Simulation summary

Ni3CoO4 (Pm-3m), transition: Néel by r2SCAN+U fit to orders => Curie–Weiss temperature ΘCW from exchange parameters fitted to magnetic orderings -343 K, magnon bandwidth from energy mapping 121 meV
Mg4MnO5 (C2/m), transition: Néel by r2SCAN+U fit to orders => Curie–Weiss temperature ΘCW from exchange parameters fitted to magnetic orderings -102 K, magnon bandwidth from energy mapping 10 meV, magnon velocity from energy mapping 4.4 km/s
Ba3MnS5 (P63/m), transition: Néel by r2SCAN+rVV10 fit to orders => Curie–Weiss temperature ΘCW from exchange parameters fitted to magnetic orderings -305 K, magnon bandwidth from energy mapping 29 meV, magnon velocity from energy mapping 13.3 km/s
Mn2O3 (Cc), transition: Curie by r2SCAN+U fit to orders => Curie–Weiss temperature ΘCW from exchange parameters fitted to magnetic orderings 240 K, magnon bandwidth from energy mapping 66 meV, spin-wave stiffness D from energy mapping 55 meV Å² [experiment: Mn2O3 (phase not stated): Curie-Weiss temperature -176 K]
CoVF8 (P21), transition: Néel by r2SCAN+U fit to orders => Curie–Weiss temperature ΘCW from exchange parameters fitted to magnetic orderings -429 K, magnon bandwidth from energy mapping 51 meV, magnon velocity from energy mapping 19.9 km/s
MnSnO3(OH) (Cc), transition: Néel by r2SCAN+rVV10 fit to orders => Curie–Weiss temperature ΘCW from exchange parameters fitted to magnetic orderings -50 K, magnon bandwidth from energy mapping 8 meV, magnon velocity from energy mapping 2.8 km/s
Mg3NiO4 (Pm-3m), transition: Néel by r2SCAN+rVV10 fit to orders => Curie–Weiss temperature ΘCW from exchange parameters fitted to magnetic orderings -916 K, magnon bandwidth from energy mapping 195 meV, magnon velocity from energy mapping 69.3 km/s
potassium tetrafluoromanganate(III) (KMnF4) (R-3), transition: Curie by r2SCAN fit to orders => Curie–Weiss temperature ΘCW from exchange parameters fitted to magnetic orderings 149 K, magnon bandwidth from energy mapping 37 meV, spin-wave stiffness D from energy mapping 49 meV Å² [experiment: KMnF4 (P21/c): Curie-Weiss temperature -45 K (powder, magnetic susceptibility)]
CsNaNi2F6 (Amm2), transition: Néel by r2SCAN+rVV10 fit to orders => Curie–Weiss temperature ΘCW from exchange parameters fitted to magnetic orderings -434 K, magnon bandwidth from energy mapping 106 meV, magnon velocity from energy mapping 36.8 km/s
KPbFe2O3F3 (Pc), transition: Néel by r2SCAN+U fit to orders => Curie–Weiss temperature ΘCW from exchange parameters fitted to magnetic orderings -1159 K, magnon bandwidth from energy mapping 113 meV, magnon velocity from energy mapping 40.3 km/s
Na2WTcO6 (P21/c), transition: Néel by r2SCAN+U fit to orders => Curie–Weiss temperature ΘCW from exchange parameters fitted to magnetic orderings -946 K
YMo3O6 (R3), transition: Curie by r2SCAN+U fit to orders => Curie–Weiss temperature ΘCW from exchange parameters fitted to magnetic orderings -517 K, magnon bandwidth from energy mapping 102 meV, spin-wave stiffness D from energy mapping 184 meV Å²
pyrophanite (manganese titanate) (R-3), transition: Néel by r2SCAN+U fit to orders => Curie–Weiss temperature ΘCW from exchange parameters fitted to magnetic orderings -126 K, magnon bandwidth from energy mapping 11 meV, magnon velocity from energy mapping 3.4 km/s [experiment: Curie-Weiss temperature -219 K (I, magnetic susceptibility), highest magnon energy 10.7 meV (at 2 K, by inelastic neutron scattering)]
CsCoO2 (P212121), transition: Néel by r2SCAN+rVV10 fit to orders => Curie–Weiss temperature ΘCW from exchange parameters fitted to magnetic orderings -1230 K, magnon bandwidth from energy mapping 140 meV, magnon velocity from energy mapping 46.0 km/s
Ac2NiMnO6 (I4/m), transition: Curie by r2SCAN+U fit to orders => Curie–Weiss temperature ΘCW from exchange parameters fitted to magnetic orderings 432 K, magnon bandwidth from energy mapping 245 meV, spin-wave stiffness D from energy mapping 158 meV Å²
CsFeO2 (Ima2), transition: Néel by r2SCAN+rVV10 fit to orders => Curie–Weiss temperature ΘCW from exchange parameters fitted to magnetic orderings -2207 K, magnon bandwidth from energy mapping 201 meV, magnon velocity from energy mapping 65.0 km/s
NiMnF6 (R-3), transition: Curie by r2SCAN+U fit to orders => Curie–Weiss temperature ΘCW from exchange parameters fitted to magnetic orderings 60 K, magnon bandwidth from energy mapping 27 meV, spin-wave stiffness D from energy mapping 26 meV Å² [experiment: Curie-Weiss temperature 44 K (LiSbF6 type)]
sodium ferrite (NaFeO2) (Pna21), transition: Néel by r2SCAN+rVV10 fit to orders => Curie–Weiss temperature ΘCW from exchange parameters fitted to magnetic orderings -1796 K, magnon bandwidth from energy mapping 173 meV, magnon velocity from energy mapping 52.6 km/s
spinel mercury chromite, transition: Curie by r2SCAN+rVV10 fit to orders => Curie–Weiss temperature ΘCW from exchange parameters fitted to magnetic orderings 25 K [experiment: Curie-Weiss temperature -32 K (spinel)]
Ca2FeO4 (Pbca) by r2SCAN+U fit to orders => Curie–Weiss temperature ΘCW from exchange parameters fitted to magnetic orderings 556 K
beta-manganese dioxide, transition: Néel by r2SCAN+U fit to orders => Curie–Weiss temperature ΘCW from exchange parameters fitted to magnetic orderings -178 K [experiment: Curie-Weiss temperature -783 K (β (rutile), single crystal, Curie-Weiss fit above the Néel temperature, magnetic susceptibility)]
LiCuFe2S4 (P-1), transition: Néel by r2SCAN fit to orders => Curie–Weiss temperature ΘCW from exchange parameters fitted to magnetic orderings -1599 K
LiCrMoCl7 (Pc), transition: Curie by r2SCAN fit to orders => Curie–Weiss temperature ΘCW from exchange parameters fitted to magnetic orderings -163 K, magnon bandwidth from energy mapping 248 meV
Mg2MnPBr3 (P3m1), transition: Néel by r2SCAN+rVV10 fit to orders => Curie–Weiss temperature ΘCW from exchange parameters fitted to magnetic orderings -2597 K
layered LiCrO2 (R-3m), transition: Néel by r2SCAN fit to orders => Curie–Weiss temperature ΘCW from exchange parameters fitted to magnetic orderings -406 K [experiment: Curie-Weiss temperature -620 K (from the magnetic susceptibility)]
Fe2GaO4 (Imma), transition: Néel by r2SCAN+U fit to orders => Curie–Weiss temperature ΘCW from exchange parameters fitted to magnetic orderings 77 K
manganese(II) oxide (MnO) (P-6m2), transition: Néel by r2SCAN+U fit to orders => Curie–Weiss temperature ΘCW from exchange parameters fitted to magnetic orderings -631 K, magnon bandwidth from energy mapping 43 meV, magnon velocity from energy mapping 16.4 km/s [experiment: MnO (fcc, Fm-3m): Curie-Weiss temperature -610 K]
chromium(II,III) fluoride (Cr2F5) (C2/c), transition: Néel by r2SCAN+U fit to orders => Curie–Weiss temperature ΘCW from exchange parameters fitted to magnetic orderings -13 K [experiment: Curie-Weiss temperature -95 K (from the magnetic susceptibility)]
Cr2TiNbO8 (Imm2), transition: Curie by PBE+U fit to orders => Curie–Weiss temperature ΘCW from exchange parameters fitted to magnetic orderings 407 K, magnon bandwidth from energy mapping 173 meV, spin-wave stiffness D from energy mapping 93 meV Å²
Ac2NiO4 (I4/mmm), transition: Néel by r2SCAN+U fit to orders => Curie–Weiss temperature ΘCW from exchange parameters fitted to magnetic orderings -518 K, magnon bandwidth from energy mapping 114 meV, magnon velocity from energy mapping 47.9 km/s
rhombohedral lanthanum ferrite (R-3c), transition: Néel by r2SCAN fit to orders => Curie–Weiss temperature ΘCW from exchange parameters fitted to magnetic orderings -1324 K, magnon bandwidth from energy mapping 127 meV, magnon velocity from energy mapping 44.4 km/s [experiment: LaFeO3 (Pnma): Curie-Weiss temperature -2000 K (very approximate, Curie-Weiss law poorly obeyed)]
Tl2NiMnCl6 (P4/mmm), transition: Néel by PBE+U fit to orders => Curie–Weiss temperature ΘCW from exchange parameters fitted to magnetic orderings -170 K, magnon bandwidth from energy mapping 66 meV, magnon velocity from energy mapping 8.1 km/s